Computed values

At the DFT-PBEsol level, orthorhombic Co7Rh (Fmmm, orthorhombic) shows a mean density of states in a window of roughly ±0.2 eV centred on EF of 1.209 states/eV per atom, a spin polarisation of the electronic states near the Fermi level of -59.82 % and a maximum site-projected spin moment of 1.754 Bohr magnetons. At the MACE-MPA-0 (machine-learned potential) level, tetragonal AlGaIn2Sb4 (P-4m2, tetragonal) ([001] axis strained uniaxially by +2%) shows an E_strain of 1.444 meV atom⁻¹ and a stress along the uniaxial loading direction (positive for tension) of 0.725 GPa. According to DFT-PBEsol, orthorhombic VNbN2 (Pmm2, orthorhombic) (remark: doubtful: it includes the strain energy of another functional's geometry) has a formation energy from the elements of -1.25 eV atom⁻¹. At the MACE-MPA-0+D3(BJ) (machine-learned potential) level, 1T-SnSe2 (P-3m1, trigonal) (-1% isotropic strain within the (0001) plane) shows a cell volume per atom of 25.4 A^3/atom. Measurements on unstrained SnSe2 (P-3m1) find a volume of 25.64 Å³/atom (diffraction). According to PBEsol+D4, a nanosheet of GaHO2 (remark: without LO-TO splitting) has a highest-frequency Γ mode without LO–TO splitting of 1452 1/cm. According to DFT-PBE, Ba2CaTi3O9 (Amm2) has an electron effective mass of 0.82 m0. At the PET-OMat-S (machine-learned potential) level, monoclinic AlGa2In2P5 (Cm, monoclinic) (-1% isotropic strain within the (010) plane) shows an E_strain of 2.059 meV atom⁻¹ and an average in-plane normal stress (+ tensile, − compressive) of -1.475 GPa. According to PBE+D3, Li2SrSnS4 (I-42m) (at 2 GPa) has an electron effective mass of 0.80 m0. According to DFT-HSE06, hexagonal MnCa6N5 (P63/mcm, hexagonal) (AFM, alternating (0001) planes) has a net magnetic moment μ of 0.00 μB/atom. According to PET-MAD-S 1.6 (machine-learned potential), tetragonal SrBaF4 (P4/mmm, tetragonal) (-1% isotropic strain within the (100) plane) has an E_strain of 1.251 meV atom⁻¹ and an average in-plane normal stress (+ tensile, − compressive) of -1.179 GPa. According to DFT-PBE, tetragonal ZrRuSr2O6 (P4/mmm, tetragonal) (remark: doubtful) has a net magnetic moment μ of 0.21 μB/atom. At the PBEsol+D3(BJ) level, AlN ((0001)-plane biaxial strain: -2.4%, cell clamped out of plane) (remark: without LO-TO splitting) shows a highest-frequency Γ mode without LO–TO splitting of 768 1/cm. Experimentally, AlN (F-43m) has a highest zone-centre phonon of 646 cm⁻¹ (film, infrared spectroscopic ellipsometry). According to revPBE+D3(BJ), rhombohedral Cs2FCl (R-3m, rhombohedral) (remark: doubtful) has a hole effective mass mh* harmonically averaged over directions of 2.885 m0. At the HSEsol level, honeycomb IrNa2O3 shows a net magnetic moment μ of 0.17 μB/atom. At the r2SCAN+D4 level, a nanosheet of Bi5SbS9 (remark: doubtful) shows a conduction band minimum below the vacuum level of 5.22 eV. According to DFT-r2SCAN, Pb2CdFeO4 (Pmmm) has a mean density of states in a window of roughly ±0.2 eV centred on EF of 0.173 states/eV per atom, a spin polarisation of the electronic states near the Fermi level of -8.01 % and a maximum site-projected spin moment of 3.327 Bohr magnetons. At the DFT (LDA) level, alpha-MnTe (P63/mmc) (-4.5% uniaxial strain along [0001]) shows an average Fermi velocity of 2.894 10⁵ m/s and a maximum site-projected spin moment of 3.688 Bohr magnetons. In experiments on unstrained MnTe (NiAs type, P63/mmc), the ordered moment is 5 μB (for Mn). According to DFT-PBE, a sheet of ZnGeI6 has a valence band maximum below the vacuum level of 6.12 eV. According to DFT-PBEsol, orthorhombic Ni2CoMn (Pmmm, orthorhombic) has a net magnetic moment μ of 1.49 μB/atom. According to MACE-MPA-0 (machine-learned potential), alpha-PbO2-type TiO2 ([001] axis strained uniaxially by -0.8%) (remark: without LO-TO splitting) has a highest-frequency Γ mode without LO–TO splitting of 794 1/cm. As measured, unstrained TiO2 (P42/mnm) has a highest zone-centre phonon of 828 cm⁻¹ (300 K, polarised Raman). At the DFT-PBEsol level, trigonal HgZnTe2 (P3m1, trigonal) (lattice fixed to that of CdHgTe2) shows a bulk modulus K of 27 GPa. According to DFT-PBE, cubic InSc3N4 (Pm-3m, cubic) has a formation energy from the elements of -1.32 eV atom⁻¹. According to PET-OMat-S (machine-learned potential), InN has a second-order elastic constant C44 of 52.71 GPa, a Poisson's ratio (Voigt–Reuss–Hill average) of 0.294, a HV (empirical estimate) of 8.567 GPa, a longitudinal sound velocity vl (polycrystalline) of 5.408 km s⁻¹, a transverse wave speed cT in a polycrystalline solid of 2.921 km s⁻¹ and a Debye temperature from elastic wave velocities of 384.5 K. Experimentally, it has a nanoindentation hardness of 8.8 GPa (295 K, nanoindentation on the basal faces) and a Debye temperature of 660 K (calorimetric, fit over narrow temperature range, heat capacity Debye fit). Experimentally, InN (P63mc) has a C44 of 55 GPa (film, grazing-incidence inelastic x-ray scattering). At the DFT-PBEsol level, orthorhombic CoMnF4 (Cmmm, orthorhombic) ([100] axis strained uniaxially by +1.6%) shows a cell length a of 6.814 angstrom, a cell length b of 6.713 angstrom, a cell parameter along the c axis of 3.184 angstrom, a density of 4.329 g/cc, a mean nearest-neighbor separation of 2.038 angstrom and a shortest F–neighbor distance in the first coordination shell of 2.022 angstrom.